First-principles data

crystal & space group & theory & remark & result & observed \\
\hline
InSb-I & - & PET-OMAD, Reuss's bound at 300 K, on a structure that the potential relaxed and DFT didn't & - & bulk modulus B$_0$ 39 GPa & bulk modulus = 47 GPa (zincblende) \\
KTP-type KTiO(AsO$_4$) & - & HSE06 hybrid DFT & - & formation energy -2.24 eV/atom & - \\
orthorhombic Ba3 Se7 Th1 & Imm2, No. 44 & PBE0 & - & cell volume per atom 31.9 Å³ per atom & - \\
enargite-type Cu$_3$PS$_4$ & - & vdW-DF3-opt2 & - & lattice constant a 7.235 Å; cell length b 6.303 Å; lattice parameter c 6.058 Å & a = 7.282, b = 6.339, c = 6.075 Å (diffraction, on the paper's own axes) \\
trigonal Pt1 Se2 & P$\bar{3}$m1, No. 164 & DFT-LDA & - & lattice constant a 3.742 Å; lattice parameter c 4.767 Å & a = 3.728, c = 5.081 Å (Cd(OH)2 type, 293 K, X-ray powder diffraction) \\
Y$_3$Sc$_2$Al$_3$O$_{12}$ garnet & - & BLYP & - & cell volume per atom 12.3 Å³ per atom & volume = 11.55 Å³/atom (diffraction) \\
delafossite CuFeO2 & R-3m & r2SCAN+D3 & in its own antiferromagnetic order & net magnetization 0.00 μ_B/atom & saturation moment per atom = 1.25 μB (delafossite, rhombohedral, powder, in a saturating field, 8 K, pulsed-field magnetization) \\
tetragonal Cl2 Cu1 O2 Sr2 & I4/mmm, No. 139 & r2SCAN0 & - & calculated direct band gap 5.12 eV & - \\
ilmenite NiTiO$_3$ & - & r2SCAN0 & without LO-TO splitting & highest Γ-point phonon frequency 746 cm⁻¹ & highest zone-centre phonon = 705 cm⁻¹ (powder, Raman spectroscopy) \\
cotunnite-type PbBr$_2$ & Pnma, No. 62 & HSEsol & - & lattice constant a 7.984 Å; cell length b 4.687 Å; lattice parameter c 9.647 Å & a = 8.059, b = 4.732, c = 9.54 Å (diffraction, on the paper's own axes) \\
Nb2SnC MAX phase & P63/mmc & r2SCAN meta-GGA & - & rigidity modulus μ of the isotropic aggregate 83.3 GPa; polycrystalline Poisson's ratio ν 0.289; elastic stiffness constant C$_{11}$ 260 GPa; elastic stiffness constant C$_{12}$ 103 GPa; elastic stiffness constant C$_{33}$ 266 GPa; elastic stiffness constant C$_{44}$ 106 GPa & - \\
hexagonal Cl1 O12 P3 Pb5 & P6$_3$/m, No. 176 & r2SCAN0 & - & lattice constant a 10.011 Å; lattice parameter c 7.293 Å & a = 9.97, c = 7.32 Å (apatite) \\
orthorhombic Ag1 Cs2 S4 V1 & Fddd, No. 70 & r2SCAN+D4 & - & cell volume per atom 30.9 Å³ per atom & volume = 30.87 Å³/atom (diffraction) \\
A15 Nb3Sn & Pm-3n & revPBE & - & v$_L$ 4.75 km s⁻¹; transverse speed of sound 1.80 km s⁻¹; Debye temperature θ$_D$ 227 K & Debye temperature = 234 K (A15) \\
α-Na$_2$MoO$_4$ & - & vdW-DF-cx & - & cell volume per atom 13.7 Å³ per atom & volume = 13.50 Å³/atom (298 K, diffraction) \\
TeCl4 & C2/c & DFT (PBEsol) & - & calculated band gap 3.08 eV & - \\